Computed values

compound	symmetry	case	method	remark	result	experiment
GeNi2O4	I-42m	-	DFT-PBE	-	maximum atom-resolved spin moment 1.509 Bohr magnetons	GeNi2O4 (cubic, Fd-3m): ordered moment 2.2 μB (for Ni, 4.2 K)
Cd1 F7 Fe1 Na2	Imma, No. 74	-	DFT-r2SCAN	-	maximum atom-resolved spin moment 4.290 Bohr magnetons	-
Ba2FeMoO6	I4/mmm	-	HSEsol	-	maximum atom-resolved spin moment 3.996 Bohr magnetons	ordered moment 0.38 μB (tetragonal double perovskite, for Fe, 290 K, at room temperature, not the low-temperature moment, neutron diffraction)
Li3Cr3NiO8	R-3m	-	DFT-r2SCAN	-	maximum atom-resolved spin moment 2.840 Bohr magnetons	-
zinc manganese oxide (ZnMn2O4)	Imma, No. 74	(001) biaxial strain, ε_∥ = +1%, ε_⊥ = 0	MS2	-	maximum atom-resolved spin moment 4.216 Bohr magnetons	-
MnI2	C2/m	+3.6% uniaxial strain along [010], other dimensions held	DFT (LDA)	-	maximum atom-resolved spin moment 4.184 Bohr magnetons; strain energy 6.841 meV atom⁻¹; uniaxial stress (+ tensile, − compressive) 1.880 GPa	unstrained MnI2 (hexagonal, P-3m1): ordered moment 4.6 μB (for Mn, neutron diffraction)
VCuI2F	P2/m	-	LAK	-	maximum atom-resolved spin moment 2.663 Bohr magnetons	-
Mn2Cl3Br3	-	sheet	DFT-HSE06	-	maximum atom-resolved spin moment 4.069 Bohr magnetons	-
CoF2	P42/mnm	+1.6% biaxial strain in the (001) plane	PW91+U	-	maximum atom-resolved spin moment 2.745 Bohr magnetons	unstrained CoF2 (rutile, P42/mnm): ordered moment 2.57 μB (powder, for Co, neutron diffraction)
Cd3Cr2O7	Cmcm	-	PBE+U	-	maximum atom-resolved spin moment 2.170 Bohr magnetons	-
Mn3 S1 Se2	C2/m, No. 12	+4.5% isotropic strain within the (010) plane	DFT-PBEsol	-	maximum atom-resolved spin moment 4.140 Bohr magnetons; strain energy 28.78 meV atom⁻¹; mean in-plane stress (negative in compression) 5.661 GPa	-
ScFe2Al10	Cmcm	-	DFT-PBE	-	maximum atom-resolved spin moment 0.000 Bohr magnetons	-
Mn2 P2 S3 Se3	Cm, No. 8	-	rSCAN	-	maximum atom-resolved spin moment 4.246 Bohr magnetons	MnPS1.5Se1.5 (alloy, layered rhombohedral, MnPSe3 type, R-3): ordered moment 4.37 μB (for Mn, 15 K, neutron magnetic PDF)
F7 Fe1 Ga1 Na2	Imma, No. 74	-	PBE+U	-	maximum atom-resolved spin moment 3.780 Bohr magnetons	-
As2 H2 O10 Pb1 Ru2	C2/m, No. 12	-	revPBE	not the ground state	maximum atom-resolved spin moment 0.609 Bohr magnetons	-
O6 Pb2 Ta1 Ti1	P4/mmm, No. 123	+1% [100] uniaxial strain, lateral dimensions fixed	TPSS	doubtful	maximum atom-resolved spin moment 0.447 Bohr magnetons	-
VSeTe	-	sheet, +0.5% biaxial strain in its plane	DFT-PBE	-	maximum atom-resolved spin moment 1.073 Bohr magnetons; strain energy 0.436 meV atom⁻¹; average in-plane stress (tensile positive) 0.456 N/m	-
K1 Mn2 Na1 O3	P2_12_12_1, No. 19	-	DFT-r2SCAN	-	maximum atom-resolved spin moment 4.370 Bohr magnetons	-
Br6 Cr1 Rb3	I4/mmm, No. 139	under 8 GPa pressure	AM05	-	maximum atom-resolved spin moment 2.686 Bohr magnetons	-
CaCu3Cr4O12	Im-3	-	PBE+U	-	maximum atom-resolved spin moment 2.790 Bohr magnetons	-
O8 Ta1 V3	Amm2, No. 38	-	HSEsol	-	maximum atom-resolved spin moment 1.653 Bohr magnetons	-
Ga3 Gd1 O6	C2/m, No. 12	-	DFT-PBE	-	maximum atom-resolved spin moment 6.789 Bohr magnetons	-
Cu1 In1 O6 Sn2	Pmm2, No. 25	[001] axis strained uniaxially by -2.4%	HSE03	-	maximum atom-resolved spin moment 0.070 Bohr magnetons	-
chromium orthoniobate (CrNbO4)	Cmcm, No. 63	-	SCAN	not the ground state	maximum atom-resolved spin moment 2.818 Bohr magnetons	-